Calculated properties

crystal; space group; system; method; result; measured
Sb2Se2S; R3m; -; r2SCAN+rVV10; calculated direct band gap 0.497 eV; Sb2Se2S (alloy, Pnma): band gap = 1.25 eV (nanostructure, optical absorption)
Ba2SBr2; R-3m; on the lattice of Pb2SBr2; GW (G0W0 from HSE06); calculated direct band gap 4.912 eV; -
ordered Ba0.5Sr0.5Zr0.5Ti0.5O3; F-43m; +1.5% [001] uniaxial strain; GLLB-SC; calculated direct band gap 4.678 eV; -
Al4SiO4; Cmc21; -; r²SCAN; calculated direct band gap 3.311 eV; -
TaCoSi (tantalum cobalt silicide); F-43m; -; HSE; calculated direct band gap 2.269 eV; -
Na9AsTe3; Pm-3m; -; WC; calculated direct band gap 0.626 eV; -
C9H11ClN2O; P-1; under 0.5 GPa; optB86b-vdW; calculated direct band gap 2.872 eV; -
ordered Ba0.5Sr0.5TiSn2O6; I4mm; ε_biax = +2% in the (001) plane; WC; calculated direct band gap 1.565 eV; -
C12H14N4O6Hg; P-1; in the C12H14N4O6Zn lattice; rVV10; calculated direct band gap 2.238 eV; -
Ti2RuNiAs2; I-42d; -; HSE12s; calculated direct band gap 0.851 eV; -
BeAsP; Pna21; -; DD-RSH-CAM; calculated direct band gap 2.368 eV; -
AuS2Cl; C2221; -0.5% [100] uniaxial strain; HSE06+D3; "calculated direct band gap 1.900 eV; median optical transition energy 3.239 eV; elastic strain energy 0.225 meV/atom; uniaxial normal stress (compression negative) -0.532 GPa"; -